Calculated properties

formula & symmetry & system & functional & remark & result & measured \\
\hline
tetragonal La$_{5}$Cu$_{4}$AuAl$_{15}$ & No. 107 & (101) facet, top layer La, then Al, Cu, Al, Al, La, Al, Cu, Al, Al, La, Al and Au & r²SCAN & - & work function 3.56 eV & - \\
tetragonal Ti$_{2}$CoPd & No. 123 & (100) facet, top layer half a layer of Ti, then CoPd & r²SCAN & - & moment within spheres of topmost atoms (Co) 0.42 μB & - \\
orthorhombic Ca$_{2}$SiS$_{4}$ & No. 62 & substitutional N impurity at the S site, site 4c at 0.05 0.25 0.72 & r²SCAN with HSE06 band edges & - & transition level above valence band (+2/+1) 0.35 eV; transition level below conduction band (+2/+1) 3.90 eV; transition level above valence band (+1/0) 0.41 eV; transition level below conduction band (+1/0) 3.84 eV; transition level above valence band (0/-1) 1.09 eV; transition level below conduction band (0/-1) 3.17 eV & - \\
rhombohedral ordered Ga$_{1.5}$Al$_{0.5}$O$_{3}$ & No. 148 & Ga self-interstitial & DD-RSH-CAM & - & transition level above valence band (+3/+1) 5.94 eV; transition level below conduction band (+3/+1) 0.82 eV & - \\
InAs & - & (110) facet, top layer InAs, then InAs, from the bulk band edges & r²SCAN+rVV10 & - & ionization potential 5.07 eV & ionisation energy = 5.42 eV ((110) face) \\
Al4CON2 & I-42m & (102) surface, ending in Al4CON2 over Al4CON2 & r²SCAN & - & surface energy 2.35 J/m² & - \\
tetragonal PdS & - & substitutional Br impurity at the S site, in the growth that favours it most & r²SCAN with HSE06 band edges & - & formation energy with Fermi level in mid gap 0.55 eV & - \\
monoclinic ordered Hf$_{0.5}$Zr$_{0.5}$O$_{2}$ & No. 7 & substitutional Mg impurity at the Hf site adjacent to a substitutional Al impurity at the Hf site, an ordered alloy & HSE & the host may rearrange around Al_Hf–Mg_Hf(+1); a lower state of Al_Hf–Mg_Hf(+1) may be missing; shallow levels aren't counted & highest stable charge 1 e & - \\
monoclinic C$_{6}$H$_{5}$Cu$_{2}$N$_{5}$ & No. 14 & substitutional S impurity at the N site, site 4e at 0.29 0.06 0.78 & DD-RSH-CAM & further charges may be stable & transition level above valence band (+1/0) 2.22 eV; transition level below conduction band (+1/0) 2.66 eV & - \\
monoclinic Ga$_{2}$O$_{3}$ & No. 12 & S interstitial migration, β-phase, neutral & r²SCAN & - & migration barrier (along [0 1 0]) 0.44 eV; upper bound on the migration barrier (within the (2 0 -1) plane) 2.15 eV; upper bound on the migration barrier (in all three dimensions) 2.34 eV & - \\
alpha-Al$_{2}$O$_{3}$ & - & substitutional N impurity at the O site adjacent to a substitutional F impurity at the O site & r²SCAN & - & lowest energy found relative to the nearest pair (charge 0, 3.79 Å apart) 0.26 eV; lowest energy found relative to the nearest pair (charge 0, 3.96 Å apart) 0.41 eV; lowest energy found relative to the nearest pair (charge 0, 4.34 Å apart) 0.37 eV & - \\
NiMnIn2O6 & P21/c & - & r²SCAN+U & - & net moment 0.50 μB per atom & - \\
monoclinic Lu$_{2}$O$_{2}$(O$_{2}$) & No. 12 & substitutional F impurity at the O site, site 4i at 0.15 0 0.85 & DD-RSH-CAM & - & transition level above valence band (+1/-1) 3.12 eV; transition level below conduction band (+1/-1) 4.41 eV & - \\
barite-type SrSO$_{4}$ & - & substitutional Li impurity at the Sr site & r²SCAN with HSE06 band edges & further charges may be stable & transition level above valence band (0/-1) 1.65 eV; transition level below conduction band (0/-1) 6.44 eV & - \\
alpha-MnAs & P63/mmc & (10-12) surface, ending in As over 2 Mn & r²SCAN & - & tensile surface stress averaged over directions 1.6 N/m & - \\
triclinic CoC$_{8}$O$_{4}$F$_{4}$·4H$_{2}$O & No. 2 & (011) facet, top layer F, then H, from the bulk band edges & r²SCAN+U+rVV10 & - & ionization potential 6.49 eV & - \\
tetragonal AgHg$_{2}$AlTe$_{4}$ & No. 121 & Hg antisite on the Ag site, in the growth that favours it most & r²SCAN+rVV10 with HSE06 band edges & - & formation energy with Fermi level at valence band top (charge +1) -0.49 eV; formation energy with Fermi level at valence band top (charge 0) 0.48 eV; formation energy with Fermi level at valence band top (charge -1) 2.13 eV & - \\
triclinic ordered Sb$_{2}$Se$_{0.75}$S$_{2.25}$ & No. 2 & substitutional Te impurity at the Sb site, site 2i at 0.05 0.47 0.35 & r²SCAN+rVV10 with HSE06 band edges & - & zero phonon line (electron capture at charge 0) 1.11 eV; relaxation energy (electron capture at charge 0) 0.89 eV; mean phonon energy (electron capture at charge 0) 15 meV; lower bound on the Huang Rhys factor (electron capture at charge 0) 60.7; classical barrier to nonradiative capture (electron capture at charge 0) 0.01 eV & - \\
rhombohedral Mo$_{3}$Se$_{4}$ & No. 148 & Se vacancy migration, path: the easiest that leads in all three directions & r²SCAN on a learned potential's paths & - & migration barrier in all three directions 1.47 eV & - \\
tetragonal Nb$_{3}$Si$_{2}$ & No. 127 & Nb interstitial migration, path: the easiest & r²SCAN on a learned potential's paths & - & migration barrier 0.12 eV & - \\
MnP-type NiSi & - & (100) facet, top layer Si, then 2 Ni & r²SCAN & - & tensile surface stress averaged over directions 2.3 N/m & - \\
CeSiO4 & I41/amd & P on Si's site & r²SCAN with HSE06 band edges & further charges may be stable; Its formation energy is below zero at every Fermi level, so either the crystal takes up this defect in bulk, or a competing phase that would limit it isn't listed & unpaired electrons (charge +1) 0.00; unpaired electrons (charge 0) 1 & - \\
La2MnAgAs2O2 & P-4m2 & (102) surface, ending in AgO over As and, on the other side, ending in MnO over As & r²SCAN & - & mean surface energy 0.73 J/m²; mean tensile surface stress averaged over directions 0.9 N/m & - \\
MgSO4 & Cmcm & (111) surface, ending in half a plane of Mg over O, 2 O, S and MgO & r²SCAN & - & filled surface states above valence top 0.98 eV; empty surface states below conduction bottom 0.14 eV; tensile surface stress averaged over directions -0.6 N/m & - \\